Simulation summary

compound, symmetry, case, theory, remark, result, measured
In3PAsSb, No. 44, -, rev-vdW-DF2, without LO-TO splitting, highest phonon wavenumber at q = 0 (without LO–TO splitting) 274 cm-1, -
SnNa4O3, No. 9, "biaxial ε_∥ = -0.8%, (100) plane", r2SCAN, -, hole effective mass m_h* harmonically averaged over directions 1.958 mₑ; strain energy per atom 0.414 meV per atom; average of the two in-plane principal stresses (tension taken as positive) -0.609 GPa, -
TiPt6Si2, No. 174, -, PBE, -, "near-Fermi-level density of states (DOS, window half-width ≈ 0.2 eV) 0.225 states/eV per atom", -
low cristobalite (silicon dioxide), -, -, r2SCAN, -, theoretical smallest valence-to-conduction band gap at the same k-point 6.237 eV, "SiO2 (P42/mnm): optical gap 8.75 eV (single crystal, 290 K, optical absorption threshold)"
hexagonal NiSe, P63/mmc, -, rev-vdW-DF2, -, volumetric mass density 7.483 g/cm3; mean NN distance 2.493 Å; unit cell dimension a 3.684 Å; c lattice constant 5.197 Å; minimum nearest-neighbour distance for Ni 2.493 Å, "density 7.2 g/cm³ (hexagonal, 298 K), a = 3.67, c = 5.34 Å (NiAs type (β), X-ray powder diffraction)"
InN (indium(III) nitride), -, -, GFN1-xTB (tight binding), without LO-TO splitting, highest phonon wavenumber at q = 0 (without LO–TO splitting) 432 cm-1, "InN (F-43m): highest zone-centre phonon 457 cm⁻¹ (film, Raman scattering)"
CuNaI2, No. 166, -, r2SCAN, -, cell volume per atom 28 Å3/atom, -
rock-salt titanium monocarbide, -, -, PBE, -, formation energy per atom -0.9 eV atom⁻¹, formation enthalpy -183.4 kJ/mol (298 K)
Co3BN3, No. 123, -, SevenNet-0 (machine-learned potential), not the ground state, cell volume per atom 9 Å3/atom, -
TaNbC, No. 156, -, SevenNet-l3i5 (machine-learned potential), -, compression modulus 235 GPa, -
MoWSi2C4, No. 156, "P3m1 ordering, 40% unlike pairs", PBEsol, -, theoretical electronic band gap 0.0 eV, -
CsCdCl3 (caesium cadmium chloride), No. 166, -, SevenNet-0 (machine-learned potential), -, cell volume per atom 32 Å3/atom, CsCdCl3 (P63/mmc): volume 29.21 Å³/atom (diffraction)
Al2GaN3, No. 156, -, LDA, -, theoretical smallest valence-to-conduction band gap at the same k-point 2.964 eV, "Al2GaN3 (alloy, P63mc): band gap 4.87 eV (film, optical transmittance and reflectance)"
AlGa3N4, No. 6, -, PBEsol, -, cell volume per atom 11 Å3/atom, -
GaBAs2, No. 160, "+2% biaxial strain in (10-10), no Poisson relaxation", PBEsol, doubtful: the gap is so narrow that the bands may be crossed or inverted, theoretical electronic band gap 0.1 eV, -
H4MnO2BrCl, No. 8, -, PBE+U, -, theoretical electronic band gap 3.6 eV, -
ZnSiN2 (zinc silicon nitride), No. 156, -, PBE, without LO-TO splitting, highest phonon wavenumber at q = 0 (without LO–TO splitting) 985 cm-1, -
HfSrS6, -, ultrathin sheet, PBE, doubtful, work function Φ 5.3 eV, -
Co4CaO8, No. 166, -, PBE, -, net magnetic moment μ 0.1 Bohr magnetons per atom, -
PdIrMn2, No. 123, -, optB86b-vdW, -, net magnetic moment μ 0.0 Bohr magnetons per atom, -
V5HfCN5, No. 156, "biaxial ε_∥ = -2.4%, (0001) plane", GFN1-xTB (tight binding), doubtful: it relaxed to a cell whose proportions differ from the given one's by over 8%, strain energy per atom 9.904 meV per atom; average of the two in-plane principal stresses (tension taken as positive) -8.742 GPa, -
Ba2ZrTiO6, P4/mmm, +1.6% uniaxial strain along [001], HSE06, -, theoretical smallest valence-to-conduction band gap at the same k-point 3.688 eV, -
SnSSe, No. 164, "biaxial ε_∥ = -0.8%, (0001) plane", GW (G0W0@PBEsol), -, theoretical electronic band gap 1.3 eV, "SnSSe (alloy, P-3m1): band gap 1.59 eV (nanostructure, diffuse reflectance)"
HfSnS4, Cmmm, -, PBEsol, -, formation energy per atom -0.9 eV atom⁻¹, -
CuCl (cuprous chloride), -, ultrathin sheet, PET-OMat-S (machine-learned potential), without LO-TO splitting, highest phonon wavenumber at q = 0 (without LO–TO splitting) 209 cm-1, -
TiZrCaSrO6, No. 82, uniaxial [100] strain of +2%, HSE06, -, theoretical smallest valence-to-conduction band gap at the same k-point 4.466 eV, -
NbLiSe3, No. 5, -, r2SCAN, -, cell volume per atom 22 Å3/atom, -
MoWS3Se, No. 156, -, r2SCAN+D3(BJ), -, theoretical electronic band gap 0.7 eV, -
AgCuAl, Imm2, +3% uniaxial strain along [001], MACE-MPA-0 (machine-learned potential), -, cell volume per atom 15 Å3/atom, -
Cu7Ni, No. 12, -, PBEsol, -, "near-Fermi-level density of states (DOS, window half-width ≈ 0.2 eV) 0.384 states/eV per atom", -
HfW2MoN4, P-3m1, +1.2% biaxial strain in the (11-20) plane, r2SCAN, -, "near-Fermi-level density of states (DOS, window half-width ≈ 0.2 eV) 0.345 states/eV per atom; strain energy per atom 6.503 meV per atom; average of the two in-plane principal stresses (tension taken as positive) 8.491 GPa", -
SnSi2O6, No. 21, at a pressure of 12 GPa, PBE, -, volumetric mass density 4.197 g/cm3; mean NN distance 1.654 Å; average Sn-site bond length (4 nearest neighbors) 1.954 Å, -